Formula	Space group	System	Functional	Result	experiment
cubic SrCl₂	-	-	DFT (LDA)	G_H 16.79 GPa; E_VRH 44.71 GPa; single-crystal elastic constant C11 82.05 GPa; single-crystal elastic constant C12 25.35 GPa; single-crystal elastic constant C44 11.65 GPa	shear modulus = 14.34 GPa (fluorite, 300 K, Hill average of single-crystal constants, pulse ultrasonic elastic constants), C11 = 70.2 GPa, C12 = 16.4 GPa (195 K, ultrasonic pulse echo), C44 = 9.72 GPa (195 K, ultrasonic pulse echo)
Sr₂CaNSb	P4/mmm	-	DFT-PBEsol	elastic-constant Debye temperature T_D 344.7 K	-
zinc-blende SiGe	-	+0.5% biaxial strain in the (001) plane	DFT-PBEsol	bulk modulus K 79 GPa	-
In₂AlN₃	I4̄m2	-	DFT-PBE	harmonic mean of the directional hole effective masses 0.204 m_e	-
LiN3	R-3m	-	AM05	effective mass of electrons 1.79 m_e	-
AgCuIn₃	P3m1	-	SevenNet-l3i5 (machine-learned potential)	lowest Γ-point phonon frequency excluding acoustic modes (imaginary reported as negative) 44.81 cm-1	-
RbO₃I	R3m	-	DFT-PBEsol	lowest Γ-point phonon frequency excluding acoustic modes (imaginary reported as negative) 81.05 cm-1	-
L12 Pd₃Lu	-	-	DFT-PBEsol	DOS within ~0.2 eV of E_F 0.645 states/eV per atom; ⟨v_F⟩ 3.867 10⁵ m/s; G_H 67.42 GPa; E_VRH 177.0 GPa; single-crystal elastic constant C11 216.5 GPa; single-crystal elastic constant C12 128.0 GPa	-